{"compound": "Ag₃NbSe₂Te₂", "space_group": "Fmm2", "method": "r²SCAN+rVV10+SOC", "calculated energy gap [eV]": 0.50}
{"compound": "Ba₂Bi₂O₅", "space_group": "P2₁/c", "system": "uniaxial strain ε = +1.5% along [010]", "method": "r²SCAN+D4", "me* [m_0]": 0.56}
{"compound": "Co2Pt2Ni3Al7", "space_group": "P4/mmm", "system": "+2% biaxial strain in the (001) plane", "method": "PBEsol", "a [Å]": 2.908, "lattice constant c [Å]": 20.54, "density [g/cc]": 8.343, "mean NN distance [Å]": 2.500, "smallest first-neighbour distance of cobalt [Å]": 2.457, "maximum first-shell bond length around cobalt [Å]": 2.487}
{"compound": "Mo2P", "space_group": "I4/mcm", "method": "r2SCAN", "density of states N(E) averaged over approximately EF ± 0.2 eV [states/eV per atom]": 0.730}
{"compound": "hcp Lu", "expt.": "a = 3.503, c = 5.551 Å (hcp), density = 9.84 g/cm³ (α, hcp, 293 K)", "method": "r2SCAN", "a [Å]": 3.505, "lattice constant c [Å]": 5.451, "density [g/cc]": 10.02, "mean NN distance [Å]": 3.394, "smallest first-neighbour distance of lutetium [Å]": 3.394, "maximum first-shell bond length around lutetium [Å]": 3.505}
{"compound": "Mg₂Cd₂ZnO₅", "space_group": "Cm", "method": "r2SCAN", "remark": "doubtful: it includes the strain energy of another functional's geometry", "heat of formation [eV/atom]": -1.95}
{"compound": "CaMg₅Se₆", "space_group": "C2/m", "method": "PET-MAD-S 1.6 (machine-learned potential)", "G_Hill [GPa]": 41.71, "Hill Young's modulus EH [GPa]": 102.4, "Poisson's ratio (Hill)": 0.227, "vL (polycrystal) [km/s]": 5.369, "vt (polycrystal) [km/s]": 3.191, "Debye characteristic temperature from elastic data [K]": 378.5}
{"compound": "LuBi", "space_group": "Pm-3m", "method": "PBEsol", "heat of formation [eV/atom]": -0.50}
{"compound": "ordered BeS₀.₅Se₀.₅", "space_group": "I4̄2d", "system": "biaxially strained by -3% in the (100) plane, cell otherwise fixed", "method": "GLLB-SC", "hole effective mass mh* harmonically averaged over directions [m_0]": 0.447}
{"compound": "In₂CS", "space_group": "I4̄2d", "method": "HSE06", "atomic volume [Å³/atom]": 20.6}
{"compound": "CaVO2", "space_group": "C2/m", "method": "HSE06", "calculated energy gap [eV]": 2.66}
{"compound": "ScMgAg₂Au₃", "space_group": "C2", "method": "r2SCAN", "atomic volume [Å³/atom]": 18.4}
{"compound": "TaNbPdS₆", "space_group": "Cm", "method": "MS-B86bl", "density of states N(E) averaged over approximately EF ± 0.2 eV [states/eV per atom]": 0.129}
{"compound": "Ti₂RuNiBi₂", "space_group": "I4̄2d", "system": "+1.6% isotropic strain within the (001) plane", "method": "HSE06", "a [Å]": 6.215, "lattice constant c [Å]": 12.03, "density [g/cc]": 9.627, "mean NN distance [Å]": 2.607, "smallest first-neighbour distance of bismuth [Å]": 2.601, "maximum first-shell bond length around bismuth [Å]": 3.128}
{"compound": "AlB₄N₅", "space_group": "I4̄", "method": "GFN1-xTB (tight binding)", "atomic volume [Å³/atom]": 6.9}
{"compound": "Ba₂AuN", "space_group": "R3̄m", "method": "PBEsol", "elastic constant C33 [GPa]": 82.42, "elastic constant C44 [GPa]": 26.03, "Poisson's ratio (Hill)": 0.312, "vL (polycrystal) [km/s]": 2.991, "vt (polycrystal) [km/s]": 1.563, "Debye characteristic temperature from elastic data [K]": 173.9}
{"compound": "TiHfCN", "space_group": "R3m", "method": "HSE06", "density of states N(E) averaged over approximately EF ± 0.2 eV [states/eV per atom]": 0.239, "mean Fermi speed [10⁵ m/s]": 8.114}
{"compound": "Nb₂Pd₃Ag", "space_group": "P4mm", "system": "using the Hf₂Pd₃Ag cell parameters", "method": "LAK", "density of states N(E) averaged over approximately EF ± 0.2 eV [states/eV per atom]": 0.671}
{"compound": "SnSiGe2", "space_group": "Pmc21", "method": "r2SCAN", "atomic volume [Å³/atom]": 24.7}
{"compound": "TaNb₂W₅", "space_group": "Amm2", "method": "PET-MAD-S 1.6 (machine-learned potential)", "G_Hill [GPa]": 82.24, "Hill Young's modulus EH [GPa]": 215.4, "frequency of the highest optical mode at Γ in the computed cell [1/cm]": 232.7, "ΔE vs. I4/mmm order [meV/atom]": -1.496, "Poisson's ratio (Hill)": 0.309, "vL (polycrystal) [km/s]": 4.317}
{"compound": "PbHfO₃", "space_group": "P6₃/mmc", "expt.": "PbHfO3 (Pbam): volume = 14.10 Å³/atom (100 K, diffraction)", "method": "SevenNet-0 (machine-learned potential)", "atomic volume [Å³/atom]": 15.0}
{"compound": "Mn₂AlB₂ MAB phase", "system": "biaxially strained by +2.4% in the (100) plane, cell otherwise fixed", "expt.": "unstrained Mn2AlB2 (Cmmm): ordered moment = 0.71 μB (for Mn, 1.6 K, neutron powder diffraction)", "method": "HSE06", "remark": "doubtful: the cells may be in different spin or electronic states, so their differences needn't come from the stated change", "density of states N(E) averaged over approximately EF ± 0.2 eV [states/eV per atom]": 0.216, "spin polarization P close to the Fermi level [%]": -50.15, "maximum local spin moment [μB]": 2.875, "elastic strain energy [meV/atom]": -164.2, "mean biaxial stress (tension positive) [GPa]": -16.00}
{"compound": "RbCaSbBr₆", "space_group": "P3̄1m", "method": "PET-OMat-S (machine-learned potential)", "heat of formation [eV/atom]": -1.46}
{"compound": "InGaSSe", "system": "2D form, +0.75% equibiaxial in-plane strain", "method": "HSE06@PBE", "calculated smallest direct gap [eV]": 2.947}
{"compound": "TaFe2Al", "space_group": "P4/mmm", "method": "HSE06", "bulk elastic modulus [GPa]": 224}
{"compound": "C₇H₅Sb", "space_group": "Pc", "method": "r²SCAN+D3(BJ)", "heat of formation [eV/atom]": 0.32}
{"compound": "Cr₃Pt₁₂Al", "space_group": "P4/mmm", "method": "PBEsol", "atomic volume [Å³/atom]": 14.4}
{"compound": "BaAgIn₆", "space_group": "P4/mmm", "method": "SOGGA", "atomic volume [Å³/atom]": 26.4}
{"compound": "LiNbFeSn", "space_group": "F4̄3m", "method": "PET-OMat-S (machine-learned potential)", "vL (polycrystal) [km/s]": 5.473, "vt (polycrystal) [km/s]": 3.019, "Debye characteristic temperature from elastic data [K]": 409.6}
{"compound": "YScCu₂O₂Se₂", "space_group": "P4mm", "method": "MACE-MPA-0 (machine-learned potential)", "elastic constant C11 [GPa]": 142.3, "elastic constant C12 [GPa]": 30.31, "elastic constant C13 [GPa]": 37.49, "elastic constant C33 [GPa]": 81.53, "elastic constant C44 [GPa]": -31.65}
{"compound": "Zn₂Ga₂S₂Se₃", "space_group": "P3̄m1", "method": "LDA", "me* [m_0]": 0.11}
{"compound": "BeMg₃S₄", "space_group": "I4̄2m", "system": "using the BeCd₃S₄ cell parameters", "method": "HSE06", "calculated energy gap [eV]": 4.28}